{"formula": "Al2PAs", "sg": "R3m, No. 160", "xc": "HSEsol", "computed largest gap near EF [eV]": 1.952, "computed gap between the highest occupied and lowest unoccupied levels [eV]": 1.952}
{"formula": "FeCo", "sg": "Imma, No. 74", "case": "(001) slab, film 7.9 angstroms in thickness", "xc": "PBE", "density of states N(E) averaged over approximately EF ± 0.2 eV [states/eV per atom]": 0.740, "spin polarization near the Fermi level [%]": -63.32, "largest local magnetic moment (spin contribution) [μ_B]": 2.838}
{"formula": "corundum-type In2O3", "case": "(0001) slab, film 4.8 angstroms in thickness", "xc": "MACE-MPA-0 (machine-learned potential)", "E_surf [J/m2]": 1.15}
{"formula": "W3Ta2C2N3", "sg": "P3m1, No. 156", "case": "H_N defect (site 1 of 3), x_H = 16.7%", "xc": "WC", "density of states N(E) averaged over approximately EF ± 0.4 eV [states/eV per atom]": 0.208}
{"formula": "chalcopyrite AgGaSe2", "sg": "I-42d", "case": "(110) surface, 8.4 Å film", "xc": "PBEsol", "E_surf [J/m2]": 0.34}
{"formula": "CuPt-ordered AlGaAs2", "sg": "R3m, No. 160", "case": "V_Ga[0] defect, 28-atom cell, μi = μi(pure element)", "xc": "PBE", "remark": "doubtful: it includes the strain energy of another functional's geometry", "energy of formation [eV]": 3.32}
{"formula": "α-cristobalite GeO2", "sg": "P41212", "case": "(001) surface, 18.0 Å film", "xc": "PBE", "remark": "doubtful: it includes the strain energy of another functional's geometry", "E_surf [J/m2]": 1.37}
{"formula": "Cu3InO2", "sg": "R-3m, No. 166", "xc": "SevenNet-l3i5 (machine-learned potential)", "volume [A^3/atom]": 15.5}
{"formula": "SnPt3PdTi4Si3", "sg": "R3m, No. 160", "xc": "rVV10", "remark": "doubtful: it includes the strain energy of another functional's geometry", "ΔH_mix relative to Ti4PdPt3Sn4 (P-43m) and Ti4PdPt3Si4 (P-43m) [meV atom⁻¹]": 21.83}
{"formula": "wurtzite GaSb", "case": "(11-20) slab, film 6.5 angstroms in thickness", "xc": "PBE", "CBM depth below vacuum [eV]": 4.25, "experiment": "GaSb (zincblende, F-43m): electron affinity 4.03 eV (298 K)"}
{"formula": "GeSi2C2Sn", "sg": "P3m1, No. 156", "case": "Sn_C[0] defect (next to 3 Si and 1 Sn), 24-atom cell, μi = μi(pure element)", "xc": "PBEsol", "energy of formation [eV]": 0.48}
{"formula": "CuAu-ordered Ga2SbAs", "sg": "P-4m2", "case": "neutral Ga vacancy, 32-atom cell", "xc": "revPBE", "computed gap between the highest occupied and lowest unoccupied levels [eV]": 0.000}
{"formula": "CaLiHSiO4", "sg": "P21, No. 4", "xc": "PBE", "formation energy [eV per atom]": -2.55}
{"formula": "AlIn2ScN4", "sg": "P2/m, No. 10", "xc": "PBEsol", "mean electronic dielectric constant ε∞": 8.656, "mean long-wavelength refractive index": 2.942}
{"formula": "SnSi3Ge4", "sg": "Amm2, No. 38", "case": "Si_Sn[0] defect, biaxially strained by -2% in the (001) plane, cell of 32 atoms", "xc": "PBE", "mean outward relaxation of the nearest neighbours around the defect [Å]": -0.168, "greatest distance moved by any host atom [Å]": 0.183}
{"formula": "sillimanite (Al2SiO5)", "sg": "Pnma, No. 62", "xc": "PBE", "formation energy [eV per atom]": -2.94, "experiment": "formation enthalpy -2590 kJ/mol (298.15 K, solution calorimetry and heat capacities)"}